First-principles data

Calculations on skutterudite LaP₁₂Ru₄ with revPBE+D3 yield an elastic constant C33 of 328 GPa, an elastic constant C44 of 110 GPa and an elastic constant C66 of 110 GPa. With PBE0, we obtain for CaZn2 in Imma an elastic constant C33 of 68.6 GPa, an elastic constant C44 of 20.0 GPa and an elastic constant C66 of 19.3 GPa. With LDA, we obtain for aluminium arsenide (AlAs) an elastic constant C33 of 112 GPa, an elastic constant C44 of 53.8 GPa and an elastic constant C66 of 53.8 GPa. Experiment gives it a C44 of 57.2 GPa (zinc blende, 300 K). Calculations on calcite-type zinc(II) carbonate with r2SCAN yield an elastic constant C33 of 173 GPa, an elastic constant C44 of 46.6 GPa and an elastic constant C66 of 76.8 GPa. Calculations on cubic terbium mononitride (TbN) in #225 with B3LYP yield an elastic constant C33 of 315 GPa, an elastic constant C44 of 128 GPa and an elastic constant C66 of 128 GPa. With HSE06, we obtain for η-Ni₃Ti in #194 an elastic constant C33 of 389 GPa, an elastic constant C44 of 91.8 GPa and an elastic constant C66 of 115 GPa. With optB86b-vdW, we obtain for YAG (yttrium aluminum garnet) in #230 an elastic constant C33 of 316 GPa, an elastic constant C44 of 107 GPa and an elastic constant C66 of 107 GPa. Experiment gives Y3Al5O12 (Ia-3d) a C44 of 115.1 GPa (garnet, single crystal, 300 K). With r2SCANh, we obtain for rhombohedral bismuth triselenide in #166 an elastic constant C33 of 22.4 GPa, an elastic constant C44 of 7.6 GPa and an elastic constant C66 of 28.2 GPa. Calculations on GGG garnet with revPBE yield an elastic constant C33 of 231 GPa, an elastic constant C44 of 78.0 GPa and an elastic constant C66 of 78.0 GPa. Experiment gives it a C44 of 90.3 GPa (garnet, single crystal, 293 K, sample labelled [110]). Calculations on cubic nickel monoxide (NiO) in #225 with PBE+U yield an elastic constant C33 of 326 GPa, an elastic constant C44 of 86.4 GPa and an elastic constant C66 of 86.4 GPa. In the lab, it shows a C44 of 105 GPa (NaCl-type, 296 K). Calculations on diopside (calcium magnesium disilicate) with SCAN yield an elastic constant C33 of 282 GPa, an elastic constant C44 of 81.4 GPa and an elastic constant C66 of 78.4 GPa. Calculations on NaSi3BO8 in P-1 with r2SCAN yield an elastic constant C33 of 119 GPa, an elastic constant C44 of 60.1 GPa and an elastic constant C66 of 39.5 GPa. With PBE, we obtain for α-beryllium dihydride an elastic constant C33 of 88.2 GPa, an elastic constant C44 of 31.2 GPa and an elastic constant C66 of 22.6 GPa. Calculations on zinc-blende cadmium(II) sulfide in #216 with LDA yield an elastic constant C33 of 81.5 GPa, an elastic constant C44 of 27.7 GPa and an elastic constant C66 of 27.7 GPa. Calculations on YCu2 in Imma with revPBE yield an elastic constant C33 of 112 GPa, an elastic constant C44 of 14.8 GPa and an elastic constant C66 of 15.6 GPa. Calculations on cubic strontium dinitrate (Sr(NO₃)₂) in #205 with optB88-vdW yield an elastic constant C33 of 48.3 GPa, an elastic constant C44 of 19.7 GPa and an elastic constant C66 of 19.7 GPa. Measurements on it find a C44 of 15.84 GPa (298 K). Calculations on AsCNb₂ MAX phase in #194 with revTPSS yield an elastic constant C33 of 352 GPa, an elastic constant C44 of 182 GPa and an elastic constant C66 of 117 GPa. Calculations on trigonal LN with r2SCAN yield an elastic constant C33 of 240 GPa, an elastic constant C44 of 59.1 GPa and an elastic constant C66 of 72.3 GPa. Measurements on it find a C33 of 245 GPa (trigonal, single crystal, 298 K), a C44 of 60 GPa (single crystal, constant field) and a C66 of 72.8 GPa (single crystal, congruent composition). With r2SCAN, we obtain for orthorhombic samarium scandium oxide (SmScO₃) in #62 an elastic constant C33 of 298 GPa, an elastic constant C44 of 88.4 GPa and an elastic constant C66 of 108 GPa. Calculations on cubic sodium bromate (NaBrO₃) in #198 with optB88-vdW yield an elastic constant C33 of 64.7 GPa, an elastic constant C44 of 17.4 GPa and an elastic constant C66 of 17.4 GPa. In the lab, it shows a C44 of 15.06 GPa (single crystal). Calculations on rhombohedral Na₃Li(SO₄)₂·6H₂O in #161 with HSE06 yield an elastic constant C33 of 53.7 GPa, an elastic constant C44 of 13.7 GPa and an elastic constant C66 of 15.9 GPa. With HSE06, we obtain for indium(III) nitride (InN) an elastic constant C33 of 237 GPa, an elastic constant C44 of 55.4 GPa and an elastic constant C66 of 61.8 GPa. Measurements on InN (P63mc) find a C33 of 265 GPa (film, grazing-incidence inelastic x-ray scattering), a C44 of 55 GPa (film, grazing-incidence inelastic x-ray scattering) and a C66 of 58 GPa (film, grazing-incidence inelastic x-ray scattering). With rev-vdW-DF2, we obtain for perovskite potassium trifluorozincate in #221 an elastic constant C33 of 131 GPa, an elastic constant C44 of 33.7 GPa and an elastic constant C66 of 33.7 GPa. When KZnF3 (Pm-3m) is measured, the C44 is 38.1 GPa. With revTPSS, we obtain for 413 MAX phase AlN₃Ti₄ an elastic constant C33 of 383 GPa, an elastic constant C44 of 170 GPa and an elastic constant C66 of 158 GPa.